{"formula": "D022 VAl3", "sg": "I4/mmm", "case": "+1% biaxial strain in the (110) plane", "xc": "MACE-MPA-0 (machine-learned potential)", "volume [Å³ per atom]": 14.5}
{"formula": "Hg2MnS2Se2Zn", "sg": "Cm, No. 8", "xc": "HSE06", "remark": "not the ground state", "volume [Å³ per atom]": 25.1}
{"formula": "Cd3Hg2S5", "sg": "R3m, No. 160", "xc": "HSE06", "volume [Å³ per atom]": 25.7}
{"formula": "YRhIn2", "sg": "Cmcm", "case": "-0.8% biaxial strain in the (100) plane", "xc": "PBEsol", "volume [Å³ per atom]": 20.9}
{"formula": "NiSe2", "sg": "P-3m1, No. 164", "case": "-2.4% biaxial strain in the (0001) plane", "xc": "rVV10", "volume [Å³ per atom]": 18.7, "expt.": "unstrained NiSe2 (Pa-3): volume 17.67 Å³/atom (diffraction)"}
{"formula": "CZr2", "sg": "P-31m, No. 162", "xc": "SOGGA11", "volume [Å³ per atom]": 17.1}
{"formula": "In5Sn", "sg": "Cmmm", "xc": "PET-OMAD-S (machine-learned potential)", "volume [Å³ per atom]": 25.8}
{"formula": "AsCu3SSe3", "sg": "R3m, No. 160", "case": "at 1 GPa", "xc": "PET-MAD-S 1.6 (machine-learned potential)", "volume [Å³ per atom]": 20.3}
{"formula": "WCo", "sg": "Pmma", "xc": "r2SCAN", "volume [Å³ per atom]": 12.8}
{"formula": "HfRh2Ni", "sg": "P4/mmm", "xc": "PBEsol", "volume [Å³ per atom]": 14.1}
{"formula": "AlB6N4P3", "sg": "R3m, No. 160", "case": "+1.5% biaxial strain in the (0001) plane", "xc": "MACE-MPA-0 (machine-learned potential)", "volume [Å³ per atom]": 9.1}
{"formula": "Sc2InN3", "sg": "Immm", "xc": "HSE06", "volume [Å³ per atom]": 11.8}